Simulation summary

According to r²SCAN+rVV10, AlGa$_2$N$_3$ (space group I-4m2) has a net moment of 0.00 μB/atom.
At the r²SCAN level, the (310) surface plane of A15 Mo$_3$Sn shows a surface energy of 2.33 J/m2.
According to the study of a defect (r²SCAN, against HSE06's band edges), a substitutional indium impurity at the tin site in Ba$_3$S$_5$Sn (space group Pnma) has a defect's formation energy in mid-gap, under the growth that favours it of -0.26 eV.
According to r²SCANh, MgMoN$_2$ (space group P-6m2) has a calculated least direct gap of 1.80 eV, a calculated band gap with spin-orbit coupling of 0.79 eV, a density of 6.38 g/cm³ and an energy above competing phases of 42 meV/atom.
At the r²SCAN level, Co3Ni2Ge3B (space group P63/mcm) shows a largest atomic moment of 0.89 μB, a magnetisation of 0.00 T, a size of the spin polarisation at Fermi level of 0.00 % and a lead of parallel spins over the best other order of -37 meV per magnetic atom.
According to r²SCAN, the (112) surface plane of AgO$_3$Sr$_2$ (space group Immm) has a surface energy of 0.86 J/m2.
At the GGA-PBEsol level, BInPd$_8$ (space group P-3m1) shows a bulk modulus of 187 GPa.
According to HSE, Be$_2$C$_2$Si (space group P4$_2$/nmc) has a calculated band gap of 1.66 eV.
At the r²SCAN level, the (20-1) surface of GeSi4C5 (space group P21) shows an ionization energy of 5.57 eV.
According to r²SCAN, m-GaTe has a density of 5.10 g/cm³, an energy above competing phases of -96 meV/atom and a cohesive energy of 2.99 eV/atom. Experiment gives GaTe (C2/m) a density of 5.44 g/cm³ (monoclinic).
At the r²SCAN level, CoSn (space group Pnma) shows a volume of 17.0 Å³/atom.
At the r²SCAN, against HSE06's band edges level, an interstitial hydrogen atom in wurtzite BeSe shows a defect's donor level, below the conduction-band bottom of 2.66 eV, a defect's acceptor level, above the valence-band top of 1.46 eV, a defect's deepest level, from the nearer band edge of 1.46 eV and a formation energy of interstitial H⁺ at the valence-band top of 1.25 eV.
According to HSE, Be$_3$O$_4$Zn (space group P-43m) has a calculated least direct gap of 6.27 eV.
At the r²SCAN level, BaO$_6$V$_2$ (space group Pbcn) shows an energy of formation of -2.79 eV/atom. In the lab, BaO6V2 (C222) shows a formation enthalpy of -2280 kJ/mol (298 K, thermochemical tables).
At the DD-r²SCANH with spin-orbit coupling level, Ag$_3$Bi$_2$K$_3$ (space group R-3m) shows an excess of the least direct gap over the band gap by DD-r2SCANH of 0.00 eV.
According to r²SCAN, against HSE06's band edges, In on Ge's site in Ge11As9 (space group Pnnm) has a defect's donor level, below the conduction-band bottom of 1.80 eV, a In's acceptor level above the valence-band top of 0.47 eV and a defect's deepest level, from the nearer band edge of 0.47 eV.
According to r²SCAN, K4Ta2Se9 (space group P-1) has a volume of 32.0 Å³/atom.
According to HSE, ringwoodite (Mg$_2$O$_4$Si) has a bulk modulus in HSE06 of 190 GPa, a shear modulus in HSE06 of 126 GPa and a Young's modulus in HSE06 of 310 GPa. Experiment gives it a bulk modulus of 182.8 GPa (spinel) and a shear modulus of 119 GPa (single crystal, Brillouin scattering). Experiment gives Mg2O4Si (Pnma) a Young's modulus of 198 GPa (296 K, from the bulk modulus and Poisson's ratio measured by Chung).
At the r²SCAN level, Mo$_3$Re$_2$W$_3$Zr$_4$ (space group P-6m2) shows a density of 12.02 g/cm³, an energy above competing phases of 19 meV/atom, a cohesive energy of 6.76 eV/atom and a states at Fermi level of 0.53 per eV per atom.
At the r²SCAN level, the (001) surface plane of O$_{21}$PbTa$_3$Y$_8$ (space group C2) (remark: may be polar) shows a surface energy of 1.24 J/m2.
At the r²SCAN level, the (011) surface plane of CoNi$_3$Si$_4$ (space group P2$_1$/m) (no spin) shows a surface energy of 2.06 J/m2.
At the r²SCAN level, MnSbTi (space group P4/nmm) shows a net moment of 0.00 μB/atom.
At the r²SCAN+rVV10 level, Ba$_7$Ga$_3$ (space group P6$_3$mc) shows a shear modulus of 5 GPa and a Young's modulus of 14 GPa.
According to r²SCAN+rVV10, Cs$_2$N$_2$O$_2$Sc$_3$ (space group P2$_1$/m) has a volume of 29.8 Å³/atom.
At the r²SCAN level, HoInNi$_4$ (space group Cmmm) (remark: 4f moments left out) shows a net moment of 0.00 μB/atom.
At the r²SCAN+rVV10 level, Bi$_4$Rb$_3$Se$_8$Tl (space group R-3m) shows a volume of 31.2 Å³/atom.
At the GGA-PBEsol level, BaBi$_2$CsNb$_3$O$_{12}$ (space group R32) shows an energy of formation of -2.32 eV/atom.
According to r²SCANh, La16In15IrO48 (space group P-1) has an energy of formation of -2.78 eV/atom.
At the r²SCAN level, the (100) surface of Ir6CuBeGa4 (space group P4mm) shows a surface energy of 1.99 J/m2.
At the r²SCAN level, the (10-10) surface plane of GaN$_3$Zr$_4$ (space group P6$_3$/mmc) shows a surface energy of 1.74 J/m2.
According to HSE, Hf$_2$LuNO$_4$ (space group Cmcm) has a calculated least direct gap of 5.57 eV, a calculated band gap with spin-orbit coupling of 5.20 eV, a density of 8.82 g/cm³ and an energy above competing phases of 29 meV/atom.
According to r²SCAN, SrPtSb-type AsBaPt has a volume of 26.1 Å³/atom.